Calculated properties

Ta (Im-3m), interstitial Mn
functional: PBEsol on r²SCAN geometries
remark: not checked against measurements
solution energy of Mn relative to bulk Mn: 3.10 eV

+2 charged peroxide defect (self-trapped holes) in amorphous indium gallium zinc oxide (In:Ga:Zn = 10:1:1), localized within a few Å of an O site at the valence band maximum, originally coordinated by one Zn (1.91 Å) and two In (2.09, 2.11 Å)
functional: HISS
remark: a learned potential made the glass; not checked against measurements, and a related check on crystals missed; a single hole may be bound too weakly; one site in one model; a lower form of another sort isn't counted
effective electron correlation energy (U): -0.88 eV

C (Fd-3m), point defect Nb_C, defect charge +1, Nb in a relaxed off-site position, scattering by free carriers excluded, 1e20 defects per cm³
functional: PBEsol (partly with r²SCAN force constants) + T-matrix and Boltzmann transport
remark: the same calculation in r2SCAN missed its lab check on dopants that give free carriers; from a small supercell, whose images affect the defect strongly
k_L (T = 200 K): 701 W/(m K)
k_L (T = 400 K): 381 W/(m K)
k_L (T = 600 K): 339 W/(m K)

the gas-phase dissociation CF3CO⁻ → CF3C⁻ + O, parent molecule: trifluoroacetyl radical
functional: ωB97M-V//ωB97X-D3(BJ)
remark: not checked against measurements
0 K dissociation energy: 7.10 eV

isolated Al atom adsorbed on a bare, distorted cubic TaN(100) slab
functional: RPBE
remark: the same calculation in r2SCAN+rVV10 missed its lab check on barriers; a soft, vacancy-free slab, unlike the real crystal
activation energy for adatom hopping along the easiest direction: 0.672 eV
E_d (hopping, second easiest direction): 0.718 eV

InGaZnO4 (P2/m), Zn on Ga's site next to Zn on Ga's site, Ga and Zn ordered in rows, charge +1, spin 3/2, about Cs symmetry
functional: PBEsol on HSE06 geometries
remark: a mean over unlike nuclei or directions
total spin population on the Ga atoms: -0.01 electrons
total spin population on the In atoms: -0.01 electrons
total spin population on the O atoms: 2.64 electrons
total spin population on the Zn atoms: 0.38 electrons

the reaction 2 PtCl2(CO)2(g) + 4 Si2Cl6(g) → Pt2Si(s) + 7 SiCl4(g) + 4 CO(g)
functional: optB88-vdW//rev-vdW-DF2
remark: this method missed its lab check, putting depositions too far uphill
electronic energy change of the reaction, ΔE: -2.94 eV
Δ_rG at 200 °C, p_i = 1 bar for every gas: -6.08 eV
Δ_rG at 300 °C, p_i = 1 bar for every gas: -6.66 eV
Δ_rG at 400 °C, p_i = 1 bar for every gas: -7.22 eV

the reaction Ru(C6H6)(chd)* + O* → Ru(C6H6)* + cyclo[CH(O)CH2CH2CHCHCH]* on Ru(0001) precovered with 7.5 O per nm², 1.59 nm² cell, chd: 1,3-cyclohexadiene
functional: r²SCAN+rVV10//rev-vdW-DF2
remark: the same calculation in rev-vdW-DF2 missed its lab check on clean surfaces' barriers; only an estimate, as no saddle converged
activation energy relative to the separately adsorbed reactants: 4.70 eV

Al-doped tetragonal (P42/nmc) ZrO2 with Al on 6.25% of cation sites and compensating vacancies on 1.56% of O sites, -1% biaxial strain relative to the polar phase's (111) plane, lowest-energy orientation for this phase, one Zr30Al2O63 SQS cell
functional: LDA
remark: the same calculation in r2SCAN+rVV10 missed its lab check; functionals disagree widely
mean static relative permittivity at constant strain: 36.6
static κ normal to the film at fixed strain, fourfold axis about 55° off the film normal: 40.0
lowest principal static κ at fixed strain: 20.9
intermediate principal value of the clamped static dielectric tensor: 39.8
largest principal static relative permittivity ε^S: 49.1

monoclinic HfO2 (P21/c), point defect Si_Hf, total magnetic moment 1 μB for q = -1 and 0 μB for q = -2
functional: HSE06
remark: such barriers missed their lab check, and real ones can be far lower
classical electron capture barrier at charge -1 from the configuration coordinate diagram: 0.03 eV
E_b (Marcus), electron capture, q = -1: 0.04 eV

clean Si(111)-2×2 with adatoms, reaction GeH4(g) → GeH3* + H* (dissociative adsorption; GeH3 goes to the Si adatom and H to the Si rest atom) at an adatom and the nearest rest atom (bare Si and bare Si), 1.54 nm² cell
functional: transition-state theory on rev-vdW-DF2//r²SCAN+rVV10
remark: r2SCAN+rVV10 missed its lab check on barriers
log rate (base 10, s⁻¹ per free site) with the gas at 1 Torr as the initial state, at 400 °C: 0.0
log rate (base 10, s⁻¹ per free site) with the gas at 1 Torr as the initial state, at 600 °C: 1.0
log rate (base 10, s⁻¹ per free site) with the gas at 1 Torr as the initial state, at 800 °C: 1.6
log rate (base 10, s⁻¹ per free site) with the gas at 1 Torr as the initial state, at 1000 °C: 2.1
log10 of the surface reaction rate constant in s⁻¹, starting from the adsorbed state, at 400 °C: 6.5
log10 of the surface reaction rate constant in s⁻¹, starting from the adsorbed state, at 600 °C: 7.7

B19 MgCd, b is the shortest and c the longest lattice vector
functional: r²SCAN
unit cell dimension a: 4.954 Å
b: 3.213 Å
cell parameter along the c axis: 5.247 Å
measured: a = 5.005, b = 3.227, c = 5.277 Å (diffraction, on the paper's own axes)

titanium silicide (TiSi2) (Fddd), Mg diffusion by exchange with a vacancy, substitutional on the Si site, paired with V_Si, lattice parameters a < b < c
functional: r²SCAN
remark: not checked against measurements
solute–vacancy binding enthalpy at 0 K (positive when the pair is bound): 0.45 eV

anatase TiO2:In,Ta (1 In and 1 Ta at Ti sites, 8-formula-unit cell), most stable of the configurations tested, unstressed P-42m structure
functional: r²SCAN+rVV10
remark: not checked against measurements; its symmetry isn't settled
oxygen character of the valence-band-edge states: 0.96
relative contribution of Ti orbitals to the CB edge: 0.98

amorphous In2O3, O atom (bonded to 4 In; 2.78 Å from the defect) (the higher in coupling of 2 such) at interstitial H (charge -1; as H on metal; nearest metals In at 1.8 Å, In at 2.3 Å, In at 2.5 Å, In at 2.5 Å and In at 3.2 Å)
functional: HSE06 on r²SCAN geometries
remark: such values missed their lab check; a learned potential made the glass; usually not the lowest form at this charge
C_Q(¹⁷O): 4.39 MHz

a regular Si-N bond near the interface of Si3N4 on the polar faces of GaN, 1.1 Å into the amorphous Si3N4 from interface 2, the N face, (000-1), of GaN against Si3N4, total charge 0, reaction: Si-N + HF → Si-F + H-N
functional: HISS + transition-state theory with a kT/h prefactor
remark: one path at one site in one model; the bonds that change differ from those named; may include a change elsewhere in the stack; not checked against measurements
log10 of the ZPE-corrected forward rate constant in s⁻¹ at 125 °C: -23.4
log10 of the ZPE-corrected forward rate constant in s⁻¹ at 400 °C: -8.3
decadic logarithm of the ZPVE-corrected rate constant of the reverse reaction in s⁻¹ at 125 °C: -30.8
decadic logarithm of the ZPVE-corrected rate constant of the reverse reaction in s⁻¹ at 400 °C: -12.7

m-ZrO2, V_O–C_O pair, charge +1, spin 1/2, on the O site with 4 Zr at a mean 2.21 Å and the O site with 3 Zr at a mean 2.09 Å, about C1 symmetry, nucleus: Zr with 6 O at 2.06 to 2.32 Å and 1 C at 2.39 Å, 2.39 Å from the atom with the most spin
functional: HSE06
remark: this charge is never the stable one; the sign means little, as η is near 1
C_Q(⁹¹Zr): 26.7 MHz
nuclear quadrupole coupling asymmetry η: 0.92

Sm-doped tetragonal (P42/nmc) ZrO2 with Sm on 18.8% of cation sites and compensating vacancies on 4.69% of O sites, fully relaxed Zr26Sm6O61 supercell, one special quasi-random structure
functional: LDA
remark: the same calculation in r2SCAN+rVV10 missed its lab check; the cell is held, and may deform if free; nearer to cubic than to tetragonal
mean static relative permittivity at constant strain: 32.7
lowest principal static κ at fixed strain: 29.6
intermediate principal value of the clamped static dielectric tensor: 33.1
largest principal static relative permittivity ε^S: 35.4

amorphous In-Ga-Zn oxide (In:Ga:Zn = 2:1:3), In atom (bonded to 5 O; 2.71 Å from the defect) at interstitial H (charge +1; as a hydroxyl; nearest metals Zn at 2.4 Å, Zn at 2.4 Å, In at 2.7 Å, In at 2.8 Å and In at 2.8 Å)
functional: r²SCAN
remark: such values missed their lab check, which had only other elements; a learned potential made the glass
¹¹⁵In nuclear quadrupole coupling constant (C_Q): 83 MHz
asymmetry parameter of the nuclear quadrupole interaction: 0.64

gaseous Rh(acac)(C4H6)⁻, anion of: (acetylacetonato)(butadiene)rhodium
functional: ωB97M-V//ωB97X-D3(BJ)
multiplicity of the most stable spin state: 2

gaseous MoO2Me, name: methyldioxomolybdenum
functional: ωB97M-V//ωB97X-D3(BJ)
contribution of molybdenum 4d atomic orbitals to the molecular orbital that loses an electron on vertical ionization: 58 %
contribution of oxygen 2p atomic orbitals to the molecular orbital that loses an electron on vertical ionization: 19 %
contribution of molybdenum 5s atomic orbitals to the molecular orbital that loses an electron on vertical ionization: 16 %
fraction of the vertically ionized orbital outside the occupied free-atom shells: 6 %
r_rms (ionized orbital, vertical ionization): 1.4 Å

loss of one H atom from adsorbed Ti(NH)Cl2 to the N/Ti-terminated TiN(100) surface, leaving TiNCl2* and H*
functional: harmonic transition-state theory on rev-vdW-DF2
remark: this method missed its lab check on barriers
log₁₀ of the forward rate constant k_f (s⁻¹) at 200 °C: 0.5
log₁₀ of the forward rate constant k_f (s⁻¹) at 300 °C: 2.5
log₁₀ of the forward rate constant k_f (s⁻¹) at 400 °C: 3.9
log10(k_rev/s⁻¹) at 300 °C, per site at unit coverages: 8.6

α-cristobalite SiO2(101) surface with 4.9 single silanols/nm², etch step (*O)3Si(CF3) + HF(g) → (*O)3SiF + CHF3(g) (HF replacing CF3), 1.63 nm² slab model
functional: r²SCAN+rVV10
remark: not checked against measurements
ΔE_ads prior to reaction (< 0 when bound): -0.67 eV
E(separated products) − E(separated reactants): -1.82 eV
energy of the adsorbed products relative to the separated reactants: -2.12 eV
desorption energy of the gas-phase product: 0.31 eV

polar orthorhombic (Pca21) HfO2 with Ca on 3.12% of the cation sites and compensating vacancies on 1.56% of the O sites, (111) film at +3% biaxial strain, one quasi-random Hf31CaO63 cell, single domain, axis 1 the long one and 3 along the polarization as counted from fluorite
functional: GGA-PBEsol
remark: not checked against measurements; functionals disagree widely
piezoelectric modulus e33: -1.39 C/m2

a-SiO2 with Pt(111) top and bottom electrodes, O atom (bonded to 1 Si at 1.62 Å and 2 Pt at 2.15 to 2.23 Å; 1.7 Å into the amorphous SiO2 from the electrode's outer plane) in a stack
functional: r²SCAN ΔSCF
remark: atoms' shifts narrowly missed their lab check; one small model of the interface; the stack has a lower, rebuilt form; the shift's zero is unsure by a few tenths of an eV
O 1s peak shift toward higher binding energy from the average position in a-SiO2 at 3 to 5.5 Å from the metal surface: -2.25 eV

the reaction CH3NC* + O* → CH2NC* + OH* on Mo(111)
functional: r²SCAN+rVV10//rev-vdW-DF2
remark: the same calculation in rev-vdW-DF2 missed its lab check
activation energy relative to the separately adsorbed reactants: 1.25 eV

amorphous Ta2O5 with 4.7 OH per nm², H2 adsorbed on a full inhibitor layer of butylphosphonic acid (bound by BuPO3H2 + OH* → PC4H10O3* + H2O; 4.7 per nm²), 1.27 nm² cell
functional: r²SCAN+rVV10
remark: this method missed its lab check on layers' densities and losses; one patch of a glass that a learned potential made; the reference surface relaxed to a lower form; the slab has a lower form
molecular adsorption energy (negative if bound): -0.15 eV

Hf-doped InGaZnO4 (R3m, 11.1% of Zn sites substituted, 1.4×10²¹ cm⁻³), layered Ga/Zn ordering, periodically repeated neutral impurities, r2SCAN lattice of the pure host crystal, spin-orbit coupling not included
functional: r²SCAN
remark: not checked against measurements
ΔE_VBM (doped minus undoped, host cores aligned): -0.196 eV
band-unfolding weight of the VBM state: 67 %
proportion of the VBM wavefunction residing on Hf: 0.3 %
doping-induced conduction band edge shift (aligned at the host cores): -0.072 eV
Bloch spectral weight of the CB edge: 99 %
CBM weight on Hf: 1.0 %

β-Si3N4 (P63/m), point defect Ir_i, total magnetic moment 2 μB for q = +1 and 1 μB for q = 0
functional: HISS
remark: this method missed its lab check
E(+1/0) - E_VBM: 3.85 eV
E_CBM - E(+1/0): 2.78 eV

gaseous InF2(OH), name: difluoro(hydroxo)indium
functional: ωB97M-V without VV10//ωB97X-D3(BJ)
permanent dipole moment (PDM): 2.12 D

amorphous In-Ga-Zn oxide (In:Ga:Zn = 3:1:2), nearest metal to an H on metal at an O vacancy holding one H (charge +1)
functional: r²SCAN ΔSCF
remark: not checked against measurements; a learned potential made the glass; some sites include a lasting rearrangement of the glass
1σ of the Zn 2p CLS (N = 8 sites with Zn as that atom): 0.18 eV

polar dissociation of an isolated POBr2 molecule to POBr⁺ and Br⁻ by electron impact
functional: B2GP-PLYP-D3(BJ)//ωB97X-D3(BJ)
remark: not checked against measurements
minimum energy thermochemically required for the reaction at 0 K: 8.43 eV